Simulation summary

Ru$_{2}$O$_{5}$ (P4$_{2}$/mnm) | HSE06 | calculated least direct gap 1.48 eV
tristrontium tungstate (Sr$_{3}$WO$_{6}$) (R$\bar{3}$) | r2SCANh | calculated least direct gap 4.57 eV | density 6.07 g/cm³ | energy above competing phases 26 meV/atom
NaLi$_{2}$Tl$_{3}$Cu$_{2}$In$_{2}$S$_{10}$ (C2) | HSE06 | calculated least direct gap 1.17 eV | calculated band gap with spin-orbit coupling 1.18 eV
Gd$_{7}$Ti$_{5}$O$_{20}$ (Pmc2$_{1}$) | HSE06 | calculated least direct gap 2.62 eV | calculated band gap with spin-orbit coupling 2.62 eV
Ba$_{2}$BiNbO$_{6}$ (R$\bar{3}$) | HSE06 | calculated least direct gap 3.18 eV [measured: Ba2BiNbO6 (double perovskite, R-3): smallest direct gap = 3.24 eV (film, UV-vis transmission and reflection)]
SrAu2O4 (I41/a) | HSEsol | calculated least direct gap 3.40 eV | calculated band gap with spin-orbit coupling 3.26 eV | density 9.53 g/cm³
NaCdInI$_{2}$Br$_{2}$ (Pnma) | HSE06 | calculated least direct gap 2.92 eV | calculated band gap with spin-orbit coupling 2.85 eV
Bi$_{2}$Se$_{2}$S (R$\bar{3}$m) | HSE06 | calculated least direct gap 0.70 eV
rhombohedral lanthanum gallate | HSE06 | calculated least direct gap 5.60 eV [measured: LaGaO3 (orthorhombic perovskite, Pnma): band gap = 4.4 eV]
cubic zinc peroxide | HSE06 | calculated least direct gap 4.64 eV | density 5.55 g/cm³ | energy above competing phases 255 meV/atom [measured: density = 5.5 g/cm³]
La$_{2}$Mn$_{3}$O$_{9}$ (P$\bar{3}$c1) | HSE06 | calculated least direct gap 2.21 eV
Cu$_{2}$ZnSiTe$_{4}$ (Pmn2$_{1}$) | HSE06 | calculated least direct gap 1.25 eV [measured: Cu2ZnSiTe4 (stannite, I-42m): band gap = 1.47 eV (300 K, direct)]
SRO (SrRuO$_{3}$) (P321) | r2SCAN | calculated least direct gap 0.13 eV
Sr$_{2}$Sc$_{2}$O$_{5}$ (Ima2) | HSE06 | calculated least direct gap 4.71 eV
gold(III) phosphate (AuPO$_{4}$) (P4/n) | HSE06 | calculated least direct gap 3.54 eV
Cr2HfO8 (P-1) | HSE06 | calculated least direct gap 3.34 eV